{"formula": "Cs2LiLaCl6", "sg": "P4/mmm", "case": "-3% biaxial strain in the (001) plane", "xc": "DFT (PBE)", "calculated E_gap [eV]": 3.52}
{"formula": "CuInOS", "sg": "R3m, no. 160", "xc": "DFT (r2SCAN)", "calculated E_gap [eV]": 0.00}
{"formula": "InGaN2", "sg": "Cm", "xc": "HSE06@PBE", "calculated E_gap [eV]": 1.66, "experiment": "In0.5Ga0.5N (alloy, wurtzite, P63mc): band gap = 1.75 eV (film, 295 K, optical absorption)"}
{"formula": "Al2AsP", "sg": "R3m, no. 160", "case": "+1.5% biaxial strain in the (0001) plane", "xc": "DFT (PBEsol)", "calculated E_gap [eV]": 1.30}
{"formula": "Al3As2Sb", "sg": "I-4m2, no. 119", "xc": "HSE03", "calculated E_gap [eV]": 1.66}
{"formula": "GeO8Si2Sn", "sg": "Cmm2, no. 35", "xc": "GW (G₀W₀@PBEsol)", "calculated E_gap [eV]": 4.70}
{"formula": "barium strontium tin oxide Ba2SrSn3O9", "sg": "Cmmm, no. 65", "xc": "RPBE", "calculated E_gap [eV]": 0.69}
{"formula": "pyrochlore Ca2O7Ta2", "xc": "HSEsol", "calculated E_gap [eV]": 3.63}